hybrid DFT (HSE06) gives a Co dopant on a Cr site in Cl2CrO2Tl (Pmm2) (1 of 4 replaced) a calculated largest gap near E_F of 1.245 eV, a calculated electronic gap between occupied and empty levels of 0.685 eV, a net spin magnetization integrated over the cell of 11 μB and a highest spin moment of any atom of 2.887 μB.
hybrid DFT (HSE06) gives O substituting for N (site 8 of 8) in ScIn3Ga4N8 (Pm) (1 in 16) a calculated largest gap near E_F of 1.199 eV and a calculated electronic gap between occupied and empty levels of 0.000 eV.
HISS predicts that a P dopant on an O site (2-fold site) in calcium pyroantimonate (Ca2Sb2O7) (Imma) (1 of 28 replaced) has a calculated largest gap near E_F of 2.274 eV, a calculated electronic gap between occupied and empty levels of 2.274 eV, a net spin magnetization integrated over the cell of 1 μB and a highest spin moment of any atom of 0.515 μB. Experimentally, undoped Ca2Sb2O7 (Imma) has a band gap of 4.02 eV.
TASK gives the neutral Te self-interstitial in Cd6SSe2Te3 (Pmm2) (24 atoms/cell) a calculated largest gap near E_F of 1.570 eV and a calculated electronic gap between occupied and empty levels of 1.570 eV.
hybrid DFT (HSE06) predicts that Pb7S5Se2 (C2/m) has a calculated largest gap near E_F of 0.802 eV and a calculated electronic gap between occupied and empty levels of 0.802 eV.
hybrid DFT (HSE06) predicts that a Mn dopant on a Cd site in cadmium diarsenide (CdAs2) (I4122) (1 of 16 replaced) has a calculated largest gap near E_F of 1.028 eV, a calculated electronic gap between occupied and empty levels of 1.028 eV, a net spin magnetization integrated over the cell of 5 μB and a highest spin moment of any atom of 4.474 μB. Measurements on undoped CdAs2 (I4122) find a band gap of 1.0 eV (298 K).
CAM-B3LYP gives a neutral Mo vacancy (site 2 of 4) in Mo2STe3 (Pmm2) (24-atom cell) (remark: doubtful) a calculated largest gap near E_F of 2.017 eV and a calculated electronic gap between occupied and empty levels of 2.017 eV.
hybrid DFT (HSE06) predicts that a W dopant on a Sc site (site 1 of 2) in C-type scandium oxide (1 of 16 replaced) has a calculated largest gap near E_F of 3.077 eV, a calculated electronic gap between occupied and empty levels of 2.285 eV, a net spin magnetization integrated over the cell of 3 μB and a highest spin moment of any atom of 1.690 μB. Experiment gives undoped Sc2O3 (cubic, Ia-3) a band gap of 6.0 eV.
hybrid DFT (HSE06) gives GaO5ScSr2 (Cm) a calculated largest gap near E_F of 4.454 eV and a calculated electronic gap between occupied and empty levels of 4.454 eV.
DSH gives a Se dopant on a Te site (site 1 of 6) in HgTe3Zn2 (Cm) (1 of 18 replaced) a calculated largest gap near E_F of 1.581 eV and a calculated electronic gap between occupied and empty levels of 1.581 eV.
DFT (r2SCAN) predicts that a neutral vacancy on the S sublattice in barium thioaluminate (BaAl2S4) (P4/nbm) (28 atoms/cell) has a calculated largest gap near E_F of 2.770 eV and a calculated electronic gap between occupied and empty levels of 2.770 eV. As measured, undoped BaAl2S4 (cubic, Pa-3) has a band gap of 4.1 eV.
hybrid DFT (HSE06) gives La2O6PbTi (R3) a calculated largest gap near E_F of 3.651 eV and a calculated electronic gap between occupied and empty levels of 3.651 eV.
LC-ωPBE gives a Ti dopant on a Si site in copper zinc silicon sulfide (Cu2ZnSiS4) (Pmn21) (1 of 4 replaced) a calculated largest gap near E_F of 7.069 eV and a calculated electronic gap between occupied and empty levels of 7.069 eV. When undoped Cu2ZnSiS4 (orthorhombic, wurtzite-derived, Pmn21) is measured, the band gap is 2.94 eV.
mTASK predicts that LiO6ScTi2 (Pmc21) has a calculated largest gap near E_F of 4.429 eV and a calculated electronic gap between occupied and empty levels of 4.429 eV.
HSE06+D3(BJ) gives a Zr dopant on a Hf site in HfPt2S6 (R-3) (1 of 4 replaced) a calculated largest gap near E_F of 2.163 eV and a calculated electronic gap between occupied and empty levels of 2.163 eV.
DFT (r2SCAN) gives the neutral Cs self-interstitial in Cs2Sb2Ti (Ibam) (30 atoms/cell) a calculated largest gap near E_F of 0.465 eV and a calculated electronic gap between occupied and empty levels of 0.465 eV.
HISS gives Al2Fe3Si3 (P-1) a calculated largest gap near E_F of 1.198 eV and a calculated electronic gap between occupied and empty levels of 1.198 eV. When it is measured, the band gap is 0.18 eV (polycrystal, Arrhenius plot of resistivity).
SCAN0 gives AlFeLa2O6 (I4/m) (remark: not the ground state) a calculated largest gap near E_F of 4.975 eV, a calculated electronic gap between occupied and empty levels of 4.975 eV and a highest spin moment of any atom of 4.277 μB.
PBE0 predicts that a La dopant on an Y site (site 2 of 2) in hexagonal yttrium indium oxide (P63cm) (1 of 6 replaced) has a calculated largest gap near E_F of 4.341 eV and a calculated electronic gap between occupied and empty levels of 4.341 eV. Measurements on undoped YInO3 (P63cm) find a band gap of 3.8 eV (powder, diffuse reflectance edge).
hybrid DFT (HSE06) predicts that a Ca dopant on a Mg site in chalcopyrite magnesium silicon phosphide (1 of 10 replaced) has a calculated largest gap near E_F of 1.995 eV and a calculated electronic gap between occupied and empty levels of 1.995 eV. In the lab, undoped MgSiP2 (chalcopyrite, I-42d) shows a band gap of 2.03 eV (298 K, pseudodirect, E perpendicular to c, photoconductivity).
DFT (r2SCAN) predicts that a neutral Co vacancy in NaLaCoWO6 (P21/m) (40-atom cell) has a calculated largest gap near E_F of 0.526 eV and a calculated electronic gap between occupied and empty levels of 0.025 eV.
DFT-PBEsol gives a Ga dopant on a B site in B2Ba2MgO6 (R-3m) (1 of 8 replaced) a calculated largest gap near E_F of 3.944 eV and a calculated electronic gap between occupied and empty levels of 3.944 eV.
MGGAC predicts that a Pb dopant on a Te site (site 1 of 5) in Ga7Te10 (R32) (1 of 20 replaced) has a calculated largest gap near E_F of 0.871 eV and a calculated electronic gap between occupied and empty levels of 0.723 eV.
HSE06+D3(BJ) predicts that a neutral vacancy on the Se sublattice (site 2 of 4) in S2Se4TiZr2 (P3m1) (36 atoms/cell) has a calculated largest gap near E_F of 0.286 eV and a calculated electronic gap between occupied and empty levels of 0.000 eV.
DFT (LDA) gives Mo3S4Se6W2 (Cm) a calculated largest gap near E_F of 0.896 eV and a calculated electronic gap between occupied and empty levels of 0.896 eV.
SCAN0 predicts that chalcopyrite zinc silicon arsenide (I-42d) has a calculated largest gap near E_F of 2.565 eV and a calculated electronic gap between occupied and empty levels of 2.565 eV. Experimentally, it has a band gap of 1.7 eV (chalcopyrite, 300 K, direct).
DFT-PBEsol gives a neutral Zr vacancy in HfZrO4 (I41/amd) (24-atom cell) (remark: doubtful: the moment doesn't fit the electron count, so bands are partly filled on this k-mesh) a calculated largest gap near E_F of 3.292 eV and a calculated electronic gap between occupied and empty levels of 0.000 eV.
mTASK gives CdPSb (C2) a calculated largest gap near E_F of 0.813 eV and a calculated electronic gap between occupied and empty levels of 0.813 eV.
GW (G₀W₀@r2SCAN) gives a N dopant on an O site (site 1 of 4) in potassium plumbite (K2PbO2) (P-1) (1 of 16 replaced) a calculated largest gap near E_F of 2.559 eV and a calculated electronic gap between occupied and empty levels of 2.559 eV.
DD-RSH-CAM gives Mg2S5SeZn4 (Cm) a calculated largest gap near E_F of 4.044 eV and a calculated electronic gap between occupied and empty levels of 4.044 eV.
hybrid DFT (HSE06) gives an Al dopant on a Pt site (next to 6 S) in a sheet of Pt3S5Se (1 of 9 replaced) a calculated largest gap near E_F of 2.106 eV, a calculated electronic gap between occupied and empty levels of 0.000 eV, a net spin magnetization integrated over the cell of 1 μB and a highest spin moment of any atom of 0.182 μB.
DFT-PBEsol gives Li2O6SiTe (R3) a calculated largest gap near E_F of 3.501 eV and a calculated electronic gap between occupied and empty levels of 3.501 eV.